First-principles data

In experiments on Fe3O4 (Fd-3m), the volume is 10.57 Å³/atom (diffraction).
Q: What does hybrid DFT (HSE06) give for triiron tetraoxide (Imma)?
A: The volume is 10.6 Å³ per atom.

Task: estimate the DFT (r2SCAN) result for BaAg₃P₂O₈ (C2/m).
Answer: largest atomic moment 0.41 μB, magnetisation 0.00 T and lead of parallel spins over the best other order -30 meV per magnetic atom

Q: What does r2SCAN+U give for Co(SO4)F (C2/c)?
A: The spin polarisation of a current along its best direction is 0.0 %, the largest altermagnetic splitting is 0.00 eV, the mean altermagnetic splitting is 0.000 eV and the lead of the best altermagnetic order over the best other is -9.4 meV per magnetic atom.

Task: estimate the r2SCAN+U result for the cadmium chromium fluoride CdCrF₅ (C2/c).
Answer: spin polarisation of a current along its best direction 0.0 %, largest altermagnetic splitting 0.00 eV, mean altermagnetic splitting 0.000 eV and lead of the best altermagnetic order over the best other -0.4 meV per magnetic atom

Q: What does hybrid DFT (HSE06) give for magnesium orthotellurate (R3̄)?
A: The calculated least direct gap is 5.40 eV.

Q: What does hybrid DFT (HSE06) give for the potassium lithium scandium fluoride K₂LiScF₆ (P3̄m1)?
A: The energy of formation is -3.41 eV per atom.

Q: What does hybrid DFT (HSE06) give for As₂TeS₂ (Cm)?
A: The calculated least direct gap is 1.93 eV.

Measurements on BeO (P63mc) find an exciton binding energy of 175 meV (wurtzite).
Task: estimate the the Bethe-Salpeter equation (on r2SCAN's bands) result for wurtzite beryllium monoxide (P6₃mc).
Answer: binding energy of the lowest singlet exciton by the Bethe-Salpeter equation 0.741 eV, height of the first bright exciton above the lowest singlet 0.000 meV, separation of the lowest singlet from the first that isn't dark 0.000 meV, total oscillator strength of the first bright exciton 6.74 per nm³ and best-polarised oscillator strength of the first bright exciton 20.2 per nm³

Q: What does r2SCAN+rVV10 give for MnLi₂N₂H₂ (Ibam)?
A: The energy of formation is -0.57 eV per atom.

Q: What does r2SCAN+rVV10 give for the magnesium chromium nitride MgCrN₂ (I4̄2d)?
A: The calculated band gap is 0.00 eV.

Q: What does DFT (r2SCAN) give for the yttrium cobalt silicide YCo₂Si₂ (I4/mmm)?
A: The shear modulus is 109 GPa.

Q: What does DFT (r2SCAN) give for SrTiF5 (C2/c)?
A: The volume is 16.5 Å³ per atom.

Task: estimate the DFT (r2SCAN) result for intermetallic PdBeGa₂ (Cmcm).
Answer: volume 13.9 Å³ per atom

Q: What does DFT (r2SCAN) give for the tungsten rhenium boride WRe₆B₃ (P6₃mc)?
A: The shear modulus is 152 GPa and the Young's modulus is 401 GPa.

Q: What does r2SCAN+rVV10 give for the rubidium manganese oxide RbMnO₂ (Cmcm)?
A: The calculated band gap is 2.16 eV.

Task: estimate the DFT (r2SCAN) result for SrNiSn2Sb (I4mm).
Answer: net moment 0.00 μB per atom

Q: What does r2SCAN+D4 give for the lithium bismuth oxide LiBi₃O₆ (R3)?
A: The density is 8.68 g/cm³ and the energy above competing phases is 48 meV/atom.

In experiments on Ca2RuO4 (Pbca), the volume is 12.69 Å³/atom (diffraction).
Task: estimate the DFT (r2SCAN) result for dicalcium ruthenate (Pbca).
Answer: volume 12.8 Å³ per atom

Task: estimate the DFT (PBE) result for Na₄SiSe₂S₂ (P2₁2₁2).
Answer: density 2.50 g/cm³, energy above competing phases 5 meV/atom and cohesive energy 3.27 eV/atom

Task: estimate the r2SCAN+U result for the manganese vanadium oxide MnV₃O₆ (P1).
Answer: energy of formation -2.41 eV per atom

Task: estimate the DFT (PBE) result for CsNiCrF6 (F-43m).
Answer: volume 15.0 Å³ per atom

Q: What does r2SCAN+U give for VMnOF₅ (P1)?
A: The net moment is 0.62 μB per atom.

In experiments on CaSc2S4 (Pnma), the volume is 20.63 Å³/atom (diffraction).
Q: What does DFT (r2SCAN) give for the calcium scandium sulfide CaSc₂S₄ (Pnma)?
A: The volume is 20.8 Å³ per atom.

Task: estimate the DFT (PBE) result for the chromium rhodium tin carbide CrRh₆SnC (F4̄3m).
Answer: energy of formation -0.12 eV per atom

Q: What does DFT (PBE) give for intermetallic Ti₄WOsPd₂ (P4/mmm)?
A: The energy of formation is -0.48 eV per atom.

Task: estimate the DFT (PBE) result for the niobium vanadium oxide NbVO₄ (I4₁md).
Answer: largest atomic moment 1.36 μB, magnetisation 0.35 T, size of the spin polarisation at Fermi level 100 % and lead of parallel spins over the best other order 15 meV per magnetic atom

Task: estimate the hybrid DFT (HSE06) result for the thallium iridium fluoride Tl₃IrF₆ (P3̄m1).
Answer: calculated band gap 3.22 eV

Q: What does r2SCANh give for Li₃B₁₃N₁₄ (Pc)?
A: The energy of formation is -1.28 eV per atom.

Task: estimate the r2SCANh result for ilmenite MnCoO₃.
Answer: band gap by r2SCANh 1.66 eV and excess of the least direct gap over the band gap by r2SCANh 0.03 eV

Q: What does DFT (r2SCAN) give for intermetallic MnNi₂Be (Fm3̄m)?
A: The net moment is 1.23 μB per atom.

Task: estimate the DFT (PBE) result for the rubidium sodium rhodium chloride Rb₂NaRhCl₆ (Fm3̄m).
Answer: volume 27.2 Å³ per atom

In the lab, CaSnO3 (R-3) shows a band gap of 4.4 eV (powder, optical absorption).
Task: estimate the DD-r2SCANH with spin-orbit coupling result for ilmenite-type calcium metastannate.
Answer: calculated band gap 6.28 eV